{"compound": "Sc2Mo3GeB2", "space_group": "I-42m", "method": "r2SCAN meta-GGA", "calculated band gap [eV]": 0.00}
{"compound": "SbI4", "space_group": "P-43m", "method": "r2SCAN+rVV10", "calculated band gap [eV]": 0.00}
{"compound": "MgHg2CdS4", "space_group": "#121", "method": "HSE06 hybrid DFT", "calculated band gap [eV]": 1.73}
{"compound": "BaSiO3", "space_group": "#194", "method": "r2SCAN meta-GGA", "calculated band gap [eV]": 5.67}
{"compound": "KLuMo2O8", "space_group": "#60", "method": "HSE06 hybrid DFT", "calculated band gap [eV]": 4.98}
{"compound": "Cs2AuPO4", "space_group": "#12", "method": "HSE06 hybrid DFT", "calculated band gap [eV]": 3.86}
{"compound": "CuZn2AlS4", "space_group": "#121", "method": "HSE06 hybrid DFT", "calculated band gap [eV]": 3.02}
{"compound": "Hf6Fe23", "space_group": "#225", "method": "r2SCAN meta-GGA", "calculated band gap [eV]": 0.00}
{"compound": "ZnSi3P2", "space_group": "#119", "method": "HSE06 hybrid DFT", "calculated band gap [eV]": 0.71}
{"compound": "Li3Ti5Co3Ni2Ge5", "space_group": "C2", "method": "HSE06 hybrid DFT", "calculated band gap [eV]": 1.36}
{"compound": "ordered Ge0.75Si0.25S2", "space_group": "#81", "method": "DD-RSH-CAM with spin-orbit coupling", "calculated band gap [eV]": 3.98}
{"compound": "r-BN", "space_group": "R3m", "method": "HSE06 hybrid DFT", "calculated band gap [eV]": 5.40, "experiment": "optical gap = 5.95 eV (3-layer polytype, 8 K, micro-photoluminescence)"}
{"compound": "Ag2AuSn5P6", "space_group": "#121", "method": "HSE06 hybrid DFT", "calculated band gap [eV]": 0.97}
{"compound": "NaAlTe2", "space_group": "#72", "method": "DD-RSH-CAM with spin-orbit coupling", "calculated band gap [eV]": 2.22}
{"compound": "Pb2HfTiO6", "space_group": "Pc", "method": "HSE06 hybrid DFT", "calculated band gap [eV]": 3.84}
{"compound": "RuIr4Te6Se4", "space_group": "#12", "method": "r2SCAN+rVV10", "calculated band gap [eV]": 0.24}